Computed values

formula	symmetry	functional	formation energy from the elements [eV atom⁻¹]	experimental value
orthorhombic HoFeO3	-	PBE+U	-2.8	formation enthalpy = -1364 kJ/mol (298.15 K, solid-state electrochemical cells and DSC)
HoRh2	Fd-3m	HSE06+D3	-0.9	-
cesium copper iodide (CsCu2I3)	Cmcm	r2SCAN, corrected for spin-orbit coupling	-0.7	-
α-KNO3	Pnma	HSEsol	-1.1	formation enthalpy = -492.5 kJ/mol (298 K)
rock-salt ThN	Fm-3m	vdW-DF3-opt2	-1.8	formation enthalpy = -391.2 kJ/mol (298.15 K, National Bureau of Standards selected value)
SbF3	Ama2	BEEF-vdW	-2.5	formation enthalpy = -915.5 kJ/mol (orthorhombic, 298 K)
CsCl-type TiOs	-	rVV10	-0.7	-
magnesite (MgCO3)	R-3c	rev-vdW-DF2	-2.2	formation enthalpy = -1095.8 kJ/mol (298 K)
cesium osmium oxide (CsOs2O6)	Fd-3m	r2SCAN, corrected for spin-orbit coupling	-1.4	-
D022 VNi3	I4/mmm	PBE	-0.2	-
NbI5	P-1	rev-vdW-DF2	-0.4	NbI5 (phase not stated): formation enthalpy = -268.6 kJ/mol (298 K)
terbium boride (TbB2)	P6/mmm	revPBE	-0.5	-
Mn5Si3O12 garnet	-	r2SCAN	-2.4	-
lutetium iron oxide (LuFe2O4)	R-3m	optB88-vdW	-2.2	-
indium fluoride (InF3)	R-3c	MS2	-2.4	formation enthalpy = -1189.9 kJ/mol (298 K)
rock-salt RbH	Fm-3m	BLYP	-0.2	formation enthalpy = -54 kJ/mol
Na2ZnGe2Se6	I4/mcm	rev-vdW-DF2	-0.6	-
tetragonal BaTiO3	-	PBEsol	-3.2	formation enthalpy = -1659.8 kJ/mol (298 K)
monoclinic LiBO2	-	PBEsol	-2.4	formation enthalpy = -1019.2 kJ/mol (298.15 K)
Fe2As	P4/nmm	vdW-DF3-opt2	-0.1	-
RbBiGeS4	P21/c	PBEsol	-0.7	-
antiferroelectric orthorhombic PbHfO3	-	r2SCAN+D4	-2.8	-
rhombohedral TiF3	R-3c	vdW-DF3-opt2	-3.5	formation enthalpy = -1436.2 kJ/mol (298 K)
beta-KBiSe2	-	PBE	-0.8	-